Simulation summary

[PBEsol] Rh6PdCu (C2/m), +0.75% biaxial strain in the (001) plane: volume = 13.5 Å³ per atom
[HSE06] NbCo₆Al₅ (Cmmm) (remark: doubtful): volume = 12.2 Å³ per atom
[PET-OMat-S (machine-learned potential)] Na3Li3Zn2NiO6 (P31m): volume = 11.2 Å³ per atom
[r2SCAN] Na₂SeO₄ (Cmcm), +1.5% strain applied along the [010] axis: volume = 13.8 Å³ per atom [expt.: unstrained Na2SeO4 (Fddd): volume 13.94 Å³/atom (diffraction)]
[PBEsol] Ba₂UMnO₆ (Fm3̄m): volume = 14.5 Å³ per atom
[PBEsol] Ba₂Si₃O₈ (P2₁), biaxially strained by +1.5% in the (001) plane: volume = 15.8 Å³ per atom [expt.: unstrained Ba2Si3O8 (P21): volume 15.67 Å³/atom (diffraction)]
[PBEsol+D3(BJ)] CsCl₃ (R3̄m): volume = 45.3 Å³ per atom
[HSE06] wurtzite ZnSe (P6₃mc), -0.75% strain applied along the [11̄00] axis: volume = 23.1 Å³ per atom [expt.: unstrained ZnSe (P63mc): volume 22.39 Å³/atom (diffraction)]
[LDA] Pu₂InGa (P4/mmm): volume = 20.8 Å³ per atom
[LDA] C₂₆H₁₆ (P1̄), under 1 GPa: volume = 7.8 Å³ per atom [expt.: C26H16 (P-1) at ambient pressure: volume 9.36 Å³/atom (123 K, diffraction)]
[PET-MAD-S 1.6 (machine-learned potential)] Mo₁₆AgAu (C2/m), +1.6% strain applied along the [100] axis: volume = 16.2 Å³ per atom
[HSE06] CaGeAs₂O₈ (C2/m): volume = 12.6 Å³ per atom
[r2SCAN] ScPt₂Au (P4/mmm): volume = 16.4 Å³ per atom
[r2SCAN] TaGeAs (P4/nmm): volume = 16.9 Å³ per atom
[MACE-MPA-0 (machine-learned potential)] AgMnTiS4 (Imma): volume = 19.8 Å³ per atom
[r2SCAN+D3(BJ)] TiSnTaS₆ (P3m1): volume = 20.5 Å³ per atom
[PBEsol] Sr₂NiCu (P6₃/mmc): volume = 28.8 Å³ per atom
[PBEsol] mu-Nb₆Co₇ (R3̄m): volume = 13.2 Å³ per atom
[MACE-MPA-0 (machine-learned potential)] SrSnO₃ (Imma), +2.4% strain applied along the [010] axis: volume = 13.9 Å³ per atom [expt.: unstrained SrSnO3 (Pnma): volume 13.13 Å³/atom (diffraction)]
[PBEsol] UPdZn (P6̄2m) (remark: not the ground state): volume = 17.9 Å³ per atom
[PBEsol] ZrRuSi (P2₁/m): volume = 15.8 Å³ per atom [expt.: ZrRuSi (P-62m): volume 15.78 Å³/atom (diffraction)]
[PET-OMAD-S (machine-learned potential)] Ag₂CdGeS₃Te (Pc): volume = 24.0 Å³ per atom
[r2SCAN+rVV10] SnNS3 (R-3): volume = 20.2 Å³ per atom
[r2SCAN+rVV10] Cr₂Te₂ClI (Pmm2): volume = 27.3 Å³ per atom
[HSE06] HfTi₂PdNi₃P₄ (Pm), under 6 GPa: volume = 13.6 Å³ per atom
[rev-vdW-DF2] Bi3SbSeTe5 (Pm), -0.5% biaxial strain in the (001) plane: volume = 33.2 Å³ per atom
[rev-vdW-DF2] Pb4SiC5 (R3m): volume = 17.9 Å³ per atom
[PBEsol] IrCo₂ (P3̄m1), biaxially strained by +0.8% in the (0001) plane: volume = 12.1 Å³ per atom
[r2SCAN] Ni₅Cu₃In₄ (P3m1), under 16 GPa: volume = 12.7 Å³ per atom
[SevenNet-l3i5 (machine-learned potential)] Pb₂NbIrO₆ (Fm3̄m): volume = 13.4 Å³ per atom
[PBEsol] Co₄Ru₅ (I4/mmm): volume = 12.0 Å³ per atom
[PBEsol] MoIr (Pnma), -1% strain applied along the [001] axis: volume = 14.5 Å³ per atom [expt.: unstrained MoIr (Pmma): volume 14.64 Å³/atom (diffraction)]